Simulation summary

With r2SCAN+U, we obtain for ZnMn3O7 in R-3 a n(Zn 3d) per atom summed over filled states of 9.9, a zinc 3d band centre (filled states only, valence band top at zero) of -4.42 eV, a n(Mn 3d) per atom summed over filled states of 4.8, a manganese 3d band centre (filled states only, valence band top at zero) of -3.91 eV, a n(O 2p) per atom summed over filled states of 5.0 and an oxygen 2p band centre (filled states only, valence band top at zero) of -2.99 eV.

Calculations on K2B4O5(OH)4·H2O in P-1 with r2SCAN meta-GGA yield a r2SCAN band gap without spin-orbit coupling of 5.92 eV.

With r2SCAN meta-GGA, we obtain for Mg2PtGa6 in C2/m a mean Bader atomic volume of magnesium of 7.0 Å³, a mean Bader atomic volume of platinum of 28.8 Å³ and a mean Bader atomic volume of gallium of 19.1 Å³.

Calculations on LiYbSb in Pnma with r2SCAN meta-GGA yield a n(Yb 5d) per atom summed over filled states of 1.7, a n(Yb 4f) per atom summed over filled states of 13.9, a mean energy of the filled ytterbium 4f states measured from the Fermi level of -0.24 eV, a n(Sb 5s) per atom summed over filled states of 1.4, a mean energy of the filled antimony 5s states measured from the Fermi level of -9.87 eV and a n(Sb 5p) per atom summed over filled states of 4.1.

With r2SCAN meta-GGA, we obtain for NiPt in Pmmm a magnetization M of 0.6 μ_B/atom. Experimentally, Ni0.5Pt0.5 (alloy, Fm-3m) has a saturation moment per atom of 0.22 μB (average moment per atom).

With r2SCAN+rVV10, we obtain for Ca(ClO2)2 in Ccce a formation energy of -1.0 eV per atom. When Ca(ClO2)2 (phase not stated) is measured, the formation enthalpy is -162.1 kcal/mol, or -1.004 eV/atom (298 K).

Calculations on Rb2RhCl6 in Fm-3m with r2SCAN+rVV10 yield a mean Bader atomic volume of rubidium of 25.7 Å³, a mean Bader atomic volume of rhodium of 12.5 Å³ and a mean Bader atomic volume of chlorine of 27.9 Å³.

Calculations on Ti4NbMn5 in P4/mmm with r2SCAN meta-GGA yield a ρ of 6.66 g/cc.

Calculations on BaCaCuGe3 in Fmmm with r2SCAN meta-GGA yield an intraband plasma frequency of 1.73 eV, a square root of the mean-square Fermi velocity of 4.34 ×10⁵ m/s, a ρ_0λ product of 73.2 ×10⁻¹⁶ Ω m², a ħω_p,min of 1.43 eV, a largest intraband plasma frequency of 1.97 eV and a resistivity–mean free path product along the best axis of 55.7 ×10⁻¹⁶ Ω m².

Calculations on Ca2ScZrAs4 in P2/m with r2SCAN meta-GGA yield an absolute value of the nuclear quadrupole coupling constant of zirconium of 5.21 MHz and a maximum zirconium nuclear quadrupole resonance (NQR) frequency of 1.39 MHz.

With r2SCAN meta-GGA, we obtain for Ni2Pd2Pt in Immm a density of states at the Fermi level with spin-orbit coupling of 1.10 per eV per atom.

Calculations on RbNa2CeCl6 in R3 with HSE06 hybrid DFT yield a highest Ce on-site moment magnitude within atom-centered spheres of 0.98 μ_B.

Calculations on CsLiRu2O8 in C2/m with r2SCAN meta-GGA yield a magnetization M of 0.2 μ_B/atom.

With r2SCAN+rVV10, we obtain for Rb2PuBr4F2 in C2/m a magnitude of the spin contribution to the plutonium magnetic moment in the presence of SOC of 3.28 μ_B and a total spin moment M_spin with spin–orbit coupling (SOC) of 3.85 μB per formula unit.

Calculations on C13H6F4I2N2S in P-1 with r2SCAN+rVV10 yield a nearest-neighbour H–N distance of 1.03 Å, a nearest-neighbour C–H distance of 1.08 Å, a nearest-neighbour C–F distance of 1.33 Å, a nearest-neighbour C–N distance of 1.35 Å, a C–C nearest-neighbor distance of 1.38 Å and a nearest-neighbour C–S distance of 1.69 Å.

Calculations on Hf2V3Si4 in P21/c with r2SCAN meta-GGA yield an absorption cross section per particle volume (C_abs/V) for a small sphere immersed in water, 400 to 700 nm of 14 μm²/μm³ and an absorption cross section per particle volume (C_abs/V) for a small sphere immersed in water, 700 to 1350 nm of 5.3 μm²/μm³.

With r2SCAN meta-GGA, we obtain for Cs3Be2PaO6 in P-3m1 an energy separation between the two highest valence bands of 0.28 eV.

With r2SCAN meta-GGA, we obtain for Y2Pt in Cmc21 an intraband plasma frequency of 2.55 eV, a square root of the mean-square Fermi velocity of 2.79 ×10⁵ m/s, a ρ_0λ product of 24.4 ×10⁻¹⁶ Ω m², a ħω_p,min of 1.83 eV, a largest intraband plasma frequency of 3.22 eV and a resistivity–mean free path product along the best axis of 16.7 ×10⁻¹⁶ Ω m².

Calculations on TmPtGa in Pnma with r2SCAN meta-GGA yield an absorption cross section per particle volume (C_abs/V) for a small sphere immersed in water, 400 to 700 nm of 21 μm²/μm³ and an absorption cross section per particle volume (C_abs/V) for a small sphere immersed in water, 700 to 1350 nm of 6.2 μm²/μm³.

With r2SCAN meta-GGA, we obtain for Sr3Zn4Al4 in I-43m (remark: metallic, and in good metals electrons carry most of the heat) a B/G of 1.75, a longitudinal speed of sound of 4.61 km s⁻¹, a transverse speed of sound of 2.62 km s⁻¹, a mean acoustic wave velocity of 2.91 km s⁻¹, a Debye temperature of 305 K and a theoretical minimum κ_L of 0.68 W m⁻¹ K⁻¹.

Calculations on TiTa5C3 in C2/m with r2SCAN meta-GGA yield a cell volume per atom of 14 Å³ per atom.

Calculations on Ca2Rh3Si5 in C2/c with r2SCAN meta-GGA yield a formation energy of -0.8 eV per atom.

Calculations on C11H8N2OPbS in P-1 with r2SCAN+rVV10 yield a m_e* of 8.50 m_e.

With r2SCAN shifted to the HSE06 gap, we obtain for K2(ClF4)(HF2) in P-1 a refractive index n (λ → ∞) of 1.54, a clamped-ion dielectric permittivity ε(∞) of 2.38, a real part of the complex refractive index at 589 nm of 1.56, a birefringence Δn at long wavelengths of 0.271, a Δn at 589 nm of 0.294 and a V-number of 38.